{"compound": "MnAu6Cd", "space_group": "C2/m", "method": "PBEsol", "V/N [Å³/atom]": 16.9}
{"compound": "C₆H₄F₄Br₂Bi₂", "space_group": "P1̄, #2", "method": "r2SCAN+D3(BJ)-ATM", "lowest q = 0 optical phonon frequency ν_opt (minus sign if imaginary) [cm^-1]": 24.91}
{"compound": "MgFePdPt", "space_group": "Pmm2, #25", "method": "PBEsol", "V/N [Å³/atom]": 14.4}
{"compound": "Ni₄Cu₃", "space_group": "I4/mmm, #139", "system": "+0.75% isotropic strain within the (001) plane", "method": "EAM (force field)", "V/N [Å³/atom]": 11.5}
{"compound": "Li2HSbS4", "space_group": "P1", "method": "GAM", "V/N [Å³/atom]": 22.5}
{"compound": "Fe2Co2Si", "space_group": "R-3m", "method": "HSE06", "calculated band gap Eg [eV]": 0.00}
{"compound": "Sc₅Bi₄Te", "space_group": "I4/mmm, #139", "method": "r²SCAN", "mass density [g/cm³]": 7.345, "nearest-neighbor distance averaged over all atoms [angstrom]": 2.985, "unit-cell edge length a [angstrom]": 4.237, "c-axis lattice parameter [angstrom]": 29.93, "⟨d⟩ from the Te site to its 6 NNs [angstrom]": 2.995}
{"compound": "MnIn2S2Se2", "space_group": "C2", "system": "spins up-up-down", "method": "HSE06", "magnetization M [μB/atom]": 0.24}
{"compound": "AuS", "space_group": "P63/mmc", "method": "HSE06+D3(BJ)", "average DOS within approximately ±0.2 eV of the Fermi level [states/eV per atom]": 0.495, "mean Fermi velocity ⟨vF⟩ [10⁵ m/s]": 7.184}
{"compound": "Re", "space_group": "P63/mmc", "method": "PBEsol", "V/N [Å³/atom]": 14.5}
{"compound": "CClN", "space_group": "P4/nmm, #129", "experimental value": "CClN (Pmmn): volume 21.63 Å³/atom (diffraction)", "method": "LDA", "V/N [Å³/atom]": 18.1}
{"compound": "Mo₂W₂S₇Te", "space_group": "P3m1, #156", "method": "rev-vdW-DF2", "calculated smallest valence-to-conduction band gap at the same k-point [eV]": 1.098}
{"compound": "AgZn₅", "space_group": "Cmmm, #65", "method": "SCAN+rVV10", "average DOS within approximately ±0.2 eV of the Fermi level [states/eV per atom]": 0.273}
{"compound": "Mo₂TiCrN₄", "space_group": "Imma, #74", "system": "constrained to the Hf₂TiCrN₄ lattice", "method": "r²SCAN", "magnetization M [μB/atom]": 0.42}
{"compound": "Zr₄Pt₂NiPd", "space_group": "Pm, #6", "system": "+0.8% isotropic strain within the (001) plane", "method": "r2SCAN-L", "average DOS within approximately ±0.2 eV of the Fermi level [states/eV per atom]": 0.778}
{"compound": "Na3TeF", "space_group": "Pm-3m", "system": "+1% biaxial strain in the (001) plane", "method": "LDA", "calculated band gap Eg [eV]": 2.18}
{"compound": "CoAu₃Ni₃", "space_group": "Imm2, #44", "method": "PET-OMat-S (machine-learned potential)", "remark": "without LO-TO splitting", "ω_max(Γ) [cm^-1]": 252}
{"compound": "AsNi₂GaO₆", "space_group": "R3, #146", "method": "GW (G0W0@r2SCAN)", "calculated smallest valence-to-conduction band gap at the same k-point [eV]": 2.638}
{"compound": "Pb4STe3", "space_group": "R3m", "method": "MACE-MPA-0 (machine-learned potential)", "elastic modulus C44 [GPa]": 21.40, "polycrystalline Poisson's ratio ν (Hill average)": 0.262, "longitudinal sound speed in the polycrystalline material [km/s]": 2.473, "transverse sound velocity vt of the polycrystalline aggregate [km/s]": 1.405, "Debye characteristic temperature from elastic data [K]": 142.1}
{"compound": "Ga₄Fe₄N", "space_group": "I4/mmm, #139", "method": "PBEsol", "E_form [eV/atom]": 0.12}
{"compound": "SrAuO2", "space_group": "C2/m", "system": "-1% uniaxial strain along [010]", "method": "r²SCAN", "remark": "doubtful", "hole effective mass (harmonic mean over directions) [m_e]": 1.437}
{"compound": "HfZr6In", "space_group": "Amm2", "system": "+1.6% uniaxial strain along [001], other dimensions held", "method": "HSE06", "calculated band gap Eg [eV]": 0.00}
{"compound": "CsRb₃P₂Br₁₀", "space_group": "Pmm2, #25", "system": "under 1.5 GPa pressure", "method": "HSE06", "unit-cell edge length a [angstrom]": 7.627, "unit-cell edge length b [angstrom]": 7.667, "c-axis lattice parameter [angstrom]": 9.248, "mass density [g/cm³]": 3.839, "nearest-neighbor distance averaged over all atoms [angstrom]": 2.728, "minimum first-shell distance around Rb [angstrom]": 3.512}
{"compound": "TiVN2", "space_group": "R-3m", "method": "r²SCAN", "V/N [Å³/atom]": 9.1}
{"compound": "MgCd₃STe₃", "space_group": "P3m1, #156", "method": "HSE06", "calculated band gap Eg [eV]": 1.63}
{"compound": "carbon ditelluride", "space_group": "Pnma, #62", "method": "mTASK", "hole effective mass (harmonic mean over directions) [m_e]": 0.699}
{"compound": "VCrCo₆", "space_group": "P6̄m2, #187", "method": "PBEsol", "E_form [eV/atom]": -0.10}
{"compound": "Rb₂LaReN₄", "space_group": "I4̄, #82", "system": "under 0.5 GPa pressure", "method": "HSE06", "V/N [Å³/atom]": 21.5}
{"compound": "Ge₃Si₂C", "space_group": "Cm, #8", "system": "under 12 GPa pressure", "method": "TM", "average DOS within approximately ±0.2 eV of the Fermi level [states/eV per atom]": 0.094}
{"compound": "zinc(II) selenide", "space_group": "Fm3̄m, #225", "system": "under 8 GPa pressure", "method": "r²SCAN", "average DOS within approximately ±0.2 eV of the Fermi level [states/eV per atom]": 0.248, "mean Fermi velocity ⟨vF⟩ [10⁵ m/s]": 4.485}
{"compound": "CrMo4Ni", "space_group": "P3m1", "method": "PBEsol", "mass density [g/cm³]": 9.667, "nearest-neighbor distance averaged over all atoms [angstrom]": 2.656, "unit-cell edge length a [angstrom]": 2.690, "c-axis lattice parameter [angstrom]": 13.55, "⟨d⟩ from the Cr site to its 12 NNs [angstrom]": 2.691}
{"compound": "Nb3Ir3Ge2Si", "space_group": "P-62m", "method": "PET-OMat-S (machine-learned potential)", "Hill shear modulus [GPa]": 95.71, "Hill Young's modulus EH [GPa]": 251.3, "polycrystalline Poisson's ratio ν (Hill average)": 0.313, "longitudinal sound speed in the polycrystalline material [km/s]": 5.375, "transverse sound velocity vt of the polycrystalline aggregate [km/s]": 2.805, "Debye characteristic temperature from elastic data [K]": 373.9}